Calculated properties

formula, space group, theory, remark, energy of formation [eV per atom], experiment
rhombohedral CrBr3, -, RPBE, it relaxed far from the starting structure, -0.82, formation enthalpy -432.6 kJ/mol (298.15 K)
CaFeSi2O6, C2/c, PBE+U, -, -2.90, "formation enthalpy -2839.9 kJ/mol (hedenbergite, 298 K)"
Sr2Bi2O5, Pnma, DFT-r2SCAN, -, -2.13, -
BIBO (BiB3O6), -, "r2SCAN, corrected for spin-orbit coupling", -, -2.25, -
KBH4, P4_2/nmc, LAK, -, -0.50, "KBH4 (crystalline, Fm-3m): formation enthalpy -228.8 kJ/mol (powder, 298.15 K)"
orthorhombic SrZrO3, Pnma, DFT-PBEsol, -, -3.39, formation enthalpy -1767.3 kJ/mol (298 K)
C11b WSi2, -, DFT-HSE06, -, -0.37, "formation enthalpy -22.2 kcal/mol (298 K, listed as formation energy)"
sulvanite-type Cu3NbS4, -, rVV10, -, -0.60, -